DFT results

With SOGGA11, we obtain for Ba2Pt2Au2BiAsSn2 (space group Pm, monoclinic) (remark: doubtful) a density of states within about 0.2 eV of the Fermi energy of 0.305 states/eV per atom.

Calculations on CuInSe2 (copper indium selenide) (space group C2/m, monoclinic) with DFT (PBEsol) yield an isotropic aggregate V_S of 1.849 km/s and a Debye temperature Θ_D from the average sound velocity of 227.2 K. As measured, CuInSe2 (chalcopyrite, I-42d) has a Debye temperature of 218 K. As measured, CuInSe2 (diamond-like, I-42d) has a transverse speed of sound of 2.1 km/s (literature experiment).

Calculations on Cs3KRb2O6 (cesium potassium rubidium oxide) (space group Imm2, orthorhombic) (biaxially strained by -1.2% in the (001) plane) with N12 yield a calculated lowest direct bandgap of 2.123 eV.

With DFT (PBEsol), we obtain for TiSn2O6 (space group P-31c) a ΔH_f of -2.08 eV/atom.

With vdW-DF-cx, we obtain for the Sc-Zn-Bi compound ScZnBi (space group I4/mmm, tetragonal) (constrained to the TiZnBi lattice) a calculated bandgap of 0.00 eV.

Calculations on HgCdSeTe (space group Pmm2, orthorhombic) (biaxially strained by +1% in the (010) plane) with Stillinger-Weber (force field) yield a strain energy of 1.556 meV atom⁻¹ and a mean biaxial stress (tension positive) of 0.799 GPa.

With r2SCAN meta-GGA, we obtain for Zr3Ge4 (zirconium germanide) (space group Cmcm, orthorhombic) (biaxially strained by +1% in the (100) plane) a cell parameter a of 3.743 Å, a b-axis length of 10.16 Å, a unit-cell edge length c of 14.00 Å, a ρ of 7.037 g/cc, a mean nearest-neighbour (NN) spacing of 2.724 Å and a shortest Ge–neighbor distance in the first coordination shell of 2.662 Å.

With r²SCAN+rVV10, we obtain for Pb3Cd2S5 (lead cadmium sulfide) (space group I4/mmm, tetragonal) a mean atomic volume of 23.9 Å^3/atom.

Calculations on Y3GaO6 (yttrium gallium oxide) (space group Cmc21, orthorhombic) (under uniaxial strain of +0.8% in the [100] direction) with r2SCAN meta-GGA yield an average electron effective mass of 0.48 m0.

With r2SCAN meta-GGA, we obtain for Pb4S3Te (space group C2/m, monoclinic) (+1.5% [100] uniaxial strain, lateral dimensions fixed) a calculated lowest direct bandgap of 0.875 eV.

Calculations on Al5NAs2Sb2 (space group Cm, monoclinic) (at 1 gigapascals) with r2SCAN meta-GGA yield an optical reflectivity at a wavelength of 589 nm of 28.41 %, a refractive index at 589 nm of 3.264, an imaginary refractive index (589 nm) of 0.236, a refractive index at 193 nm of 1.438 and an imaginary refractive index (193 nm) of 2.473.

Calculations on Na2YBiTe4 (sodium yttrium bismuth telluride) (space group P2/m, monoclinic) with N12-SX yield a calculated lowest direct bandgap of 2.167 eV and a m_h* (harmonic average over directions) of 0.349 m0.